DFT results

At the GGA-PBEsol level, BaIr6ScSi4 in P6/mmm (pressure: 12 GPa) (remark: doubtful) shows a density of electronic states g(E) within roughly 0.4 eV on either side of the Fermi level of 0.324 states/eV per atom.

According to GGA-PBE, NaNbO2 in P63/mmc has a stiffness matrix element C33 of 283.7 GPa and a stiffness matrix element C44 of 46.11 GPa.

According to SCAN, fluorite-type CoSi2 has a density of electronic states g(E) within roughly 0.2 eV on either side of the Fermi level of 0.320 states/eV per atom and an average Fermi velocity of 7.984 10⁵ m/s.

At the GGA-PBE level, GaO3Sc in R-3c shows a stiffness matrix element C13 of 82.40 GPa, a stiffness matrix element C33 of 168.8 GPa, a stiffness matrix element C44 of 63.01 GPa, a νH of 0.294, a longitudinal sound velocity vl (polycrystalline) of 7.187 km/s and a transverse sound velocity vt of the polycrystalline aggregate of 3.884 km/s.

According to MACE-MPA-0 (machine-learned potential), B8 MgTe has an average volume per atom of 27 Å³ per atom. Experiment gives MgTe (P63mc) a volume of 32.42 Å³/atom (diffraction).

At the r²SCAN level, alpha-GeTe (remark: without LO-TO splitting) shows a highest phonon wavenumber at q = 0 (without LO–TO splitting) of 155 cm⁻¹. In experiments on it, the highest zone-centre phonon is 122 cm⁻¹ (rhombohedral, A1 mode, Raman).

According to PET-OMat-S+D3(BJ) (machine-learned potential), ordered AlSe0.625S0.375 in P3m1 has a bulk modulus of 31 GPa.

At the GGA-PBE level, In3ScN4 in Pm shows an average volume per atom of 16 Å³ per atom.

According to optB88-vdW, hexagonal La2O3 in P-3m1 has an average volume per atom of 17 Å³ per atom. Experimentally, La2O3 (Ia-3) has a volume of 18.62 Å³/atom (diffraction).

According to GGA-PBE, CdMgO6Zn4 in Cm has an average volume per atom of 13 Å³ per atom.

At the GGA-PBE level, LaO3Y in P3m1 shows a formation enthalpy of -3.4 eV/atom.

At the HSE06@PBE level, CsLaS2 in R-3m (+4.5% shear strain between [0001] and [1-100]) shows a calculated minimum direct band gap of 3.620 eV.

According to GGA-PBE, Ge3N8Zr3 in Imm2 (+2% uniaxial deformation along [001]) (remark: doubtful) has a direction-averaged hole mass mh (harmonic mean) of 2.339 mₑ.

According to GGA-PBE, CuInPd in P3m1 has a density of electronic states g(E) within roughly 0.2 eV on either side of the Fermi level of 0.375 states/eV per atom and an average Fermi velocity of 8.060 10⁵ m/s.

According to SevenNet-l3i5 (machine-learned potential), BaAg2ZrTe4 in Cmm2 has a formation enthalpy of -0.8 eV/atom.

According to HSEsol, GeTi in F-43m has a calculated bandgap energy of 0.6 eV.

According to GGA-PBEsol, Ir2CoAl in P3m1 has a unit-cell edge length a of 2.714 Å, a lattice parameter c of 8.225 Å, a crystal density of 14.88 g/cm^3 and a nearest-neighbor distance averaged over all atoms of 2.514 Å.

According to r²SCAN, α-cristobalite O2Si in P41212 has an average volume per atom of 14 Å³ per atom. Measurements on it find a volume of 14.36 Å³/atom (301 K, diffraction).

According to GGA-PBEsol, Al2CuTa in I4/mmm (keeping the TaTiAl2 lattice) (remark: without LO-TO splitting) has a highest phonon wavenumber at q = 0 (without LO–TO splitting) of 290 cm⁻¹.

At the PBEsol+D3(BJ) level, wurtzite CdSe in P63mc (+1% [0001] uniaxial strain, lateral dimensions fixed) (remark: without LO-TO splitting) shows a highest phonon wavenumber at q = 0 (without LO–TO splitting) of 200 cm⁻¹.

According to GGA-PBEsol, CoGe2Mo in P21 (+1% uniaxial deformation along [010]) has a density of electronic states g(E) within roughly 0.2 eV on either side of the Fermi level of 0.864 states/eV per atom, an elastic strain energy of 0.922 meV per atom and a uniaxial stress (+ tensile, − compressive) of 2.183 GPa.

According to rVV10, Br3Fe in R-3 (+2.4% biaxial (0001) strain at constant perpendicular cell length) has a largest local magnetic moment (spin contribution) of 3.654 Bohr magnetons, an elastic strain energy of 7.132 meV per atom and an average of the two in-plane principal stresses (tension taken as positive) of 1.325 GPa. Experimentally, unstrained Br3Fe (R-3) has an ordered moment of 4.9 μB (single crystal, for Fe, 4.8 K, single-crystal neutron diffraction).

According to PBE+D3(BJ), ordered TlAlS0.5Se1.5 in P3m1 (-2.4% [1-100] uniaxial strain, lateral dimensions fixed) has an elastic strain energy of 3.856 meV per atom and a uniaxial stress (+ tensile, − compressive) of -1.891 GPa.

At the PET-OMat-S (machine-learned potential) level, MoNbO6Sr2 in P4/mmm shows an average volume per atom of 14 Å³ per atom.